When unstrained ZrPdSn (F-43m) is measured, the volume is 21.05 Å³/atom (diffraction). Within HSE06 hybrid DFT, ZrPdSn [F-43m] (-1% biaxial strain in the (111) plane) is found to have a volume of 21.0 Å3/atom.
ZrTiPd [P4/nmm, #129] (biaxial ε∥ = -0.8%, (001) plane) was studied in HSE06 hybrid DFT, where its volume equals 17.8 Å3/atom.
Within r2SCAN meta-GGA, GaSnO₂ [R3̄m, #166] is found to have a volume of 13.3 Å3/atom.
Measurements on Sb2SeTe2 (R-3m) find a volume of 30.32 Å³/atom (302 K, diffraction). tetradymite-type Sb₂SeTe₂ was studied in rVV10, where its volume equals 32.3 Å3/atom.
Within PET-MAD-S 1.6+D3(BJ) (machine-learned potential), Sn₃H₁₂GaN [R3m, #160] is found to have a volume of 15.3 Å3/atom.
Within HSE06 hybrid DFT, La₂Cd₄Zn₂GaSn [C222, #21] is found to have a volume of 24.0 Å3/atom.
When TiRu (Pm-3m) is measured, the volume is 14.42 Å³/atom (diffraction). B2 TiRu was studied in revTPSS, where its volume equals 14.3 Å3/atom.
Within rev-vdW-DF2, Au₂InGaSeTe₃ [P1, #1] (at 6 GPa) is found to have a volume of 25.8 Å3/atom.
YScN2 [Pmmn] (-0.75% biaxial strain in the (001) plane) was studied in N12, where its volume equals 12.5 Å3/atom.
Within PET-MAD-S 1.6 (machine-learned potential), CaGeTe₂ [P4/mmm, #123] is found to have a volume of 30.0 Å3/atom.
CuInBi [P63mc] was studied in HISS, where its volume equals 23.8 Å3/atom.
In the lab, unstrained Ca3SnO (Pm-3m) shows a volume of 22.59 Å³/atom (diffraction). antiperovskite Ca₃SnO (biaxial ε∥ = +0.75%, (111) plane) was studied in B1WC, where its volume equals 22.1 Å3/atom.